DFT results

formula & space group & system & functional & remark & result & expt. \\
\hline
Rb₂NaZnF₆ & Fm3̄m & - & r2SCAN+SOC & doubtful: the average over energy may be far from the value at the Fermi level itself, and can even change the other way & mean density of states in a window of roughly ±0.2 eV centred on E_F 0.857 states/eV per atom & - \\
Ba3Ti2O7 & I4/mmm & - & DFT (PBEsol) & - & m_e* 0.62 m0 & - \\
Cs2AgBiCl6 double perovskite & Fm-3m & -1.6% biaxial strain in the (001) plane & PBE0 & - & computed bandgap 3.42 eV & unstrained Cs2AgBiCl6 (cubic double perovskite, Fm-3m): band gap = 2.77 eV (powder, optical absorption) \\
wurtzite Si₀.₅Ge₀.₅ & P6₃mc & -2.4% biaxial strain in the (0001) plane & r2SCAN meta-GGA & - & strain energy per atom 17.86 meV per atom; average of the two in-plane principal stresses (tension taken as positive) -5.717 GPa & - \\
Mn₂B & I4/mcm & - & PET-OMat-S (machine-learned potential) & - & V/N 8.8 Å³/atom & volume = 9.29 Å³/atom (diffraction) \\
TiRu₂PtAl₂ & Cmmm & - & PBEsol+DMFT & doubtful: differences from other cells or methods may come from unequal k-meshes, smearings or other settings & quasiparticle mass renormalisation 1.082 & - \\
NiGaF₆ & R3̄ & - & CHGNet 0.3.0 (machine-learned potential) & without LO-TO splitting & maximum zone-center phonon frequency (no LO-TO splitting) 504 cm^-1 & - \\
Ga₃NPAs & P3m1 & at 10 GPa & DFT (PBEsol) & - & mean density of states in a window of roughly ±0.2 eV centred on E_F 0.082 states/eV per atom; orientationally averaged unscreened plasma frequency 1.695 eV; intraband plasma frequency ω_p (E ∥ ab) 1.883 eV; ρ_0λ averaged over transport directions 85.63 10⁻¹⁶ Ω m²; basal-plane ρλ 70.94 10⁻¹⁶ Ω m² & - \\